With GFN1-xTB (tight binding), we obtain for tetragonal ordered AlP0.25As0.75 (I-42m) a second-order elastic constant C44 of 41.81 GPa, a ν_H of 0.305, a calculated Vickers hardness (empirical relation) of 4.638 GPa, an isotropic aggregate V_P of 5.587 km s⁻¹, a transverse elastic wave velocity in the polycrystal of 2.961 km s⁻¹ and a Debye temperature derived from elastic moduli of 354.1 K.

Calculations on HfS (Fm-3m) with DFT (PBE) yield a near-Fermi-level density of states (DOS, window half-width ≈ 0.2 eV) of 0.585 states/eV per atom, a mean Fermi velocity ⟨v_F⟩ of 8.527 10⁵ m/s, a Voigt–Reuss–Hill shear modulus of 47.65 GPa, a VRH Young's modulus of 129.2 GPa, a relative total energy (P-6m2 phase taken as zero) of 394.7 meV atom⁻¹ and a ν_H of 0.356.

With DFT (PBE), we obtain for rhombohedral YInAl2O6 (R32) an average volume per atom of 10.3 Å3/atom.

Calculations on wurtzite-derived magnesium germanium nitride (+2% isotropic strain within the (001) plane) with DFT (PBEsol) yield an average volume per atom of 12.1 Å3/atom.

With DFT (PBE), we obtain for rhombohedral cadmium hafnate (CdHfO3) (R3c) a calculated E_g (direct) of 2.343 eV.

Calculations on trigonal Ta2Mo2SeTe7 (P3m1) with rev-vdW-DF2 yield a near-Fermi-level density of states (DOS, window half-width ≈ 0.4 eV) of 0.449 states/eV per atom.

Calculations on hexagonal indium monosulfide (InS) (P-6m2) (lattice fixed to that of InSe) with r²SCAN+rVV10 (remark: without LO-TO splitting) yield a maximum zone-center phonon frequency (no LO-TO splitting) of 267 1/cm. As measured, unstrained InS (Pnnm) has a highest zone-centre phonon of 317.6 cm⁻¹ (single crystal, 300 K, Raman scattering).

With DFT (PBE), we obtain for calcite-type aluminum orthoborate a crystal density of 3.493 g/cc, an average nearest-neighbor distance of 1.498 Å, a unit cell dimension a of 4.505 Å, a unit-cell parameter c of 13.92 Å and an average distance from the Al site to its 6 nearest neighbors of 1.946 Å. Experimentally, it has a = 4.464, c = 13.745 Å (diffraction).

Calculations on tetragonal GeSc2S2Te2 (I-4m2) with DFT (PBE) yield an average volume per atom of 24.8 Å3/atom.

Calculations on orthorhombic BaCaNI (Pmm2) with PET-OMat-S (machine-learned potential) yield an average volume per atom of 34.6 Å3/atom.

With DFT (PBE), we obtain for tetragonal BaSrZr2O6 (P4/mmm) (P = 12 GPa) (remark: doubtful) a directionally averaged hole effective mass (harmonic mean) of 1.129 m0.

Calculations on orthorhombic Ti2PdCu (Pmm2) with MACE-MPA-0 (machine-learned potential) yield a bulk modulus B of 135 GPa.

Calculations on rhombohedral CdZnSeTe (R3m) with DFT (PBEsol) yield a crystal density of 5.702 g/cc, an average nearest-neighbor distance of 2.535 Å, a unit cell dimension a of 4.296 Å, a unit-cell parameter c of 21.01 Å and an average distance from the Zn site to its 4 nearest neighbors of 2.580 Å.

Calculations on rhombohedral NiHgAl4 (R-3m) with DFT-LDA yield a near-Fermi-level density of states (DOS, window half-width ≈ 0.2 eV) of 0.316 states/eV per atom.

With DFT (PBE), we obtain for tetragonal perovskite lead titanate (uniaxial strain ∥ [110]: -0.75%) a calculated E_gap of 1.99 eV.

With DFT (PBE), we obtain for hexagonal Ag9InSn2 (P-6m2) (+1.2% isotropic strain within the (11-20) plane) a near-Fermi-level density of states (DOS, window half-width ≈ 0.4 eV) of 0.317 states/eV per atom, a strain-induced change in total energy of 0.808 meV atom⁻¹ and a mean biaxial stress (tension positive) of 0.836 GPa.

With r2SCAN meta-GGA, we obtain for a 2D slab of Pt4Tl2Bi3Br3 a calculated E_gap of 1.52 eV.

Calculations on cubic SiTi (Fm-3m) (-1.5% isotropic strain within the (001) plane) with DFT-LDA yield a D(E_F) of 0.280 states/eV per atom, a mean Fermi velocity ⟨v_F⟩ of 3.417 10⁵ m/s, a strain-induced change in total energy of 7.561 meV atom⁻¹ and a mean biaxial stress (tension positive) of -5.414 GPa.

With RPBE, we obtain for rock-salt zirconium carbide a second-order elastic constant C44 of 153.7 GPa. When ZrC (Fm-3m) is measured, the C44 is 159 GPa (rock salt, single crystal).

Calculations on hexagonal RbTlTe2 (P63/mmc) with WC yield a formation enthalpy of -0.43 eV atom⁻¹.

With r2SCAN meta-GGA, we obtain for diamond-cubic germanium (Fd-3m) a calculated E_g (direct) of 0.352 eV.

Calculations on monoclinic VSn3S8 (P2/m) (uniaxial strain ∥ [010]: -0.8%) with r2SCAN meta-GGA yield a magnetic moment of 0.08 μB/atom.

With DFT (PBEsol), we obtain for hexagonal ScTi6Nb (P-6m2) an average volume per atom of 17.5 Å3/atom.

Calculations on monoclinic zinc metasilicate (ZnSiO3) (C2/m) (P = 6 GPa) with DFT-LDA yield a calculated E_gap of 2.71 eV.